Q: What does B3LYP give for a neutral Al vacancy in aluminum arsenide (54-atom simulation cell)?
A: The theoretical widest DOS gap near the Fermi level E_F is 1.305 eV, the theoretical HOMO-LUMO energy gap ΔE_HL is 1.176 eV, the total spin magnetic moment of the cell is 3 Bohr magnetons and the largest local magnetic moment (spin contribution) is 0.296 Bohr magnetons.
As measured, undoped AlAs (F-43m) has a band gap of 2.17 eV (300 K, indirect).

Task: estimate the HSE03 result for a N-for-O substitution (next to 1 Mg and 3 Zn) in ordered Mg0.5Zn0.5O in No. 156 (8.33% N doping).
Answer: theoretical widest DOS gap near the Fermi level E_F 1.203 eV, theoretical HOMO-LUMO energy gap ΔE_HL 1.153 eV, total spin magnetic moment of the cell 1 Bohr magnetons and largest local magnetic moment (spin contribution) 0.531 Bohr magnetons
Measurements on Mg0.5Zn0.5O (alloy) find a band gap of 4.5 eV (film, metastable solid solution).

Task: estimate the HSE result for Ge5Si in Cm (under +1.5% of biaxial strain in the (11-20) plane ({110} on the underlying cubic axes)) (remark: doubtful: the step to a band edge, which was taken from another method's bands, may not hold here).
Answer: theoretical widest DOS gap near the Fermi level E_F 0.350 eV and theoretical HOMO-LUMO energy gap ΔE_HL 0.350 eV

Q: What does HSE give for a Bi-for-Ge substitution in ordered Ge0.5Si0.5C in No. 187 (1 of 9 replaced)?
A: The theoretical widest DOS gap near the Fermi level E_F is 1.004 eV, the theoretical HOMO-LUMO energy gap ΔE_HL is 0.479 eV, the total spin magnetic moment of the cell is 0.988 Bohr magnetons and the largest local magnetic moment (spin contribution) is 0.121 Bohr magnetons.

Q: What does GGA-PBEsol give for ScIn2GaN4 in No. 156?
A: The theoretical widest DOS gap near the Fermi level E_F is 0.634 eV and the theoretical HOMO-LUMO energy gap ΔE_HL is 0.634 eV.

Q: What does r²SCAN give for a B-for-Si substitution (site 1 of 2) in ordered Ge0.2Si0.8C in No. 44 (25% B doping)?
A: The theoretical widest DOS gap near the Fermi level E_F is 1.307 eV and the theoretical HOMO-LUMO energy gap ΔE_HL is 0.000 eV.

Task: estimate the SCAN result for a P-for-Se substitution (2-fold site) in Ba3SrH6N2Se12 in No. 174 (1 of 12 replaced).
Answer: theoretical widest DOS gap near the Fermi level E_F 0.358 eV and theoretical HOMO-LUMO energy gap ΔE_HL 0.358 eV

Task: estimate the HSE result for Y9Sc2InN12 in No. 12.
Answer: theoretical widest DOS gap near the Fermi level E_F 1.467 eV and theoretical HOMO-LUMO energy gap ΔE_HL 1.467 eV

Task: estimate the GGA-PBEsol result for a neutral In self-interstitial in InAl2As3 in No. 156 (54-atom simulation cell).
Answer: theoretical widest DOS gap near the Fermi level E_F 0.408 eV and theoretical HOMO-LUMO energy gap ΔE_HL 0.000 eV

Task: estimate the B3LYP result for neutral antisite C on the Si sublattice in TiSiC2 in No. 186 (32-atom simulation cell).
Answer: theoretical widest DOS gap near the Fermi level E_F 2.138 eV and theoretical HOMO-LUMO energy gap ΔE_HL 2.138 eV

Q: What does r²SCAN give for a P-for-Se substitution (site 2 of 3) in Mg2Hg2TeSe3 in No. 160 (1 of 12 replaced) (remark: doubtful: the moment doesn't fit the electron count, so bands are partly filled on this k-mesh)?
A: The theoretical widest DOS gap near the Fermi level E_F is 0.335 eV and the theoretical HOMO-LUMO energy gap ΔE_HL is 0.000 eV.

Task: estimate the PBE0@PBE result for a N-for-O substitution (next to 1 Pd) in Sr2PdO3 in No. 71 (1 of 15 replaced).
Answer: theoretical widest DOS gap near the Fermi level E_F 2.270 eV, theoretical HOMO-LUMO energy gap ΔE_HL 2.270 eV, total spin magnetic moment of the cell 1.002 Bohr magnetons and largest local magnetic moment (spin contribution) 0.217 Bohr magnetons

Q: What does LDA give for ordered Ga0.25Al0.75P in No. 31?
A: The theoretical widest DOS gap near the Fermi level E_F is 1.332 eV and the theoretical HOMO-LUMO energy gap ΔE_HL is 1.332 eV.

Q: What does GGA-PBE give for a neutral N vacancy (site 4 of 4) in α-silicon nitride in No. 159 (28-atom simulation cell)?
A: The theoretical widest DOS gap near the Fermi level E_F is 2.720 eV and the theoretical HOMO-LUMO energy gap ΔE_HL is 0.000 eV.
In experiments on undoped Si3N4 (P31c), the optical gap is 5.6 eV (powder, diffuse reflectance edge).

Q: What does HSE06@PBE give for CsRbB2C14 in Cm?
A: The theoretical widest DOS gap near the Fermi level E_F is 0.676 eV and the theoretical HOMO-LUMO energy gap ΔE_HL is 0.676 eV.

Q: What does BLYP give for MgGeP2 in I-42d?
A: The theoretical widest DOS gap near the Fermi level E_F is 1.654 eV and the theoretical HOMO-LUMO energy gap ΔE_HL is 1.654 eV.
As measured, MgGeP2 (sphalerite, F-43m) has a band gap of 2.0 eV.

Q: What does r2SCANh give for a neutral Ti vacancy (site 2 of 2) in HfZrTi2O8 in No. 82 (24-atom simulation cell)?
A: The theoretical widest DOS gap near the Fermi level E_F is 2.080 eV, the theoretical HOMO-LUMO energy gap ΔE_HL is 1.722 eV, the total spin magnetic moment of the cell is 4 Bohr magnetons and the largest local magnetic moment (spin contribution) is 0.750 Bohr magnetons.

Q: What does HSE give for neutral antisite Ti on the Zr sublattice in Ba2ZrTiO6 in No. 225 (40-atom simulation cell)?
A: The theoretical widest DOS gap near the Fermi level E_F is 3.968 eV and the theoretical HOMO-LUMO energy gap ΔE_HL is 3.968 eV.
When undoped Ba2ZrTiO6 (alloy, Pm-3m) is measured, the band gap is 3.3 eV (diffuse reflectance).

Q: What does r2SCANh give for BaSrTiSnO6 in No. 216?
A: The theoretical widest DOS gap near the Fermi level E_F is 4.630 eV and the theoretical HOMO-LUMO energy gap ΔE_HL is 4.630 eV.

Q: What does GGA-PBE give for WMoSe3Te in No. 156?
A: The theoretical widest DOS gap near the Fermi level E_F is 0.655 eV and the theoretical HOMO-LUMO energy gap ΔE_HL is 0.655 eV.

Task: estimate the r2SCAN+rVV10 result for a neutral As self-interstitial in Al3Ga3As4Bi2 in No. 8 (48-atom simulation cell).
Answer: theoretical widest DOS gap near the Fermi level E_F 0.231 eV and theoretical HOMO-LUMO energy gap ΔE_HL 0.000 eV

Q: What does HSE06@PBE give for a K-for-Ag substitution in elpasolite CABB (1 of 4 replaced) (remark: doubtful)?
A: The theoretical widest DOS gap near the Fermi level E_F is 2.139 eV.
When undoped Cs2AgBiBr6 (cubic double perovskite, Fm-3m) is measured, the band gap is 2.22 eV (powder, UV-Vis absorption).

Q: What does PBE0 give for Cl substituting for S (next to 3 Sn) in ZrSn3S8 in R-3m (1 in 32)?
A: The theoretical widest DOS gap near the Fermi level E_F is 1.252 eV, the theoretical HOMO-LUMO energy gap ΔE_HL is 0.576 eV, the total spin magnetic moment of the cell is 1 Bohr magnetons and the largest local magnetic moment (spin contribution) is 0.052 Bohr magnetons.

Task: estimate the HSE06@PBE result for a neutral S-on-Sn antisite (next to 6 Se) in SnSSe in P3m1 (24-atom cell).
Answer: theoretical widest DOS gap near the Fermi level E_F 1.006 eV and theoretical HOMO-LUMO energy gap ΔE_HL 1.006 eV
Measurements on SnSSe (alloy, P-3m1) find a band gap of 1.59 eV (nanostructure, diffuse reflectance).